Computed values

1. CoAg2Al2 [R3m], (11-20) surface, 8.4 Å film: r2SCAN net spin moment 0.34 μB/atom
2. body-centered cubic vanadium(001) surface, 5.9 Å thick: LDA net spin moment 0.27 μB/atom
3. Ti7PtAg4 [C2/m]: r2SCAN (remark: doubtful) net spin moment 0.46 μB/atom
4. IrCo3Ni(11-20) surface [R3m], 6.4 Å thick: LDA net spin moment 1.16 μB/atom
5. BaCo2O3 [P2/m]: HISS net spin moment 0.33 μB/atom
6. V4FeGe3 [I4/mcm]: PBEsol net spin moment 0.24 μB/atom
7. Sc2Mn2PbSi [Imma]: r2SCAN net spin moment 1.25 μB/atom
8. Mn4Co3Ni(100) surface [I4/mmm], 10.0 Å thick: r2SCAN+rVV10 net spin moment 2.45 μB/atom
9. GdCuO3 [Pnma], (100) surface, 12.5 Å film: HISS net spin moment 1.40 μB/atom
10. Lu4Sc2IrO12 [P1]: r2SCAN net spin moment 0.16 μB/atom
11. Fe2IrAl3 [P4/mmm]: r2SCAN net spin moment 0.24 μB/atom
12. Ba2CuP2O8 [C2/m]: PBEsol (remark: not the ground state) net spin moment 0.08 μB/atom
13. UPS [P4/nmm]: r2SCAN net spin moment 0.77 μB/atom; vs observed: saturation moment per atom = 0.3467 μB (5 K, spontaneous moment from easy-axis magnetisation)
14. PtNi3 [I4/mmm], (100) surface, 9.0 Å film: HSEsol (remark: doubtful: the cells may be in different spin or electronic states, so their differences needn't come from the stated change) net spin moment 0.79 μB/atom
15. CaCo2B2N(100) surface [I4/mmm], 3.4 Å thick: r2SCAN net spin moment 0.42 μB/atom
16. TaRu2Fe(110) surface [Fm-3m], 8.6 Å thick: r2SCAN net spin moment 1.08 μB/atom
17. Fe2CuAl3 [P4/mmm]: PBEsol net spin moment 0.05 μB/atom
18. FeIr2Ni8 [C2/m], (100) surface, 12.3 Å film: BLYP net spin moment 0.85 μB/atom
19. Mn2Ta2O7 [C2/m]: HSE06 (remark: not the ground state) net spin moment 0.91 μB/atom
20. Sc3Mn2IrSnGe2 [Amm2]: N12 net spin moment 0.50 μB/atom
21. FeIr4Zn, (110) film, about 8 Å thick, with Mn for the outermost Fe: PBEsol net spin moment 0.42 μB/atom
22. Mg3HfTiMnN6 [C2]: HSE12 net spin moment 0.25 μB/atom
23. CrTe2I [C2/m]: HISS net spin moment 0.75 μB/atom
24. ordered EuZn2Si1.5Ge0.5 [Amm2]: HSE06 net spin moment 1.40 μB/atom